Pa (I4/mmm): calculated and measured properties

Volume. Calculations give 24.73 Å³/atom with PET-OMat-S (machine-learned potential), 23.42 Å³/atom with PBEsol, 24.68 Å³/atom with r2SCAN+SOC and 24.48 Å³/atom with r2SCAN. In the lab it is 24.94 Å³/atom (diffraction).

Lattice constant c. Calculations give 3.167 Å with r2SCAN and 3.139 Å with PBEsol. Experiment gives 3.235 Å (α, 298 K), 3.24 Å (body-centred tetragonal, 291 K) and 3.238 Å (tetragonal, 298 K).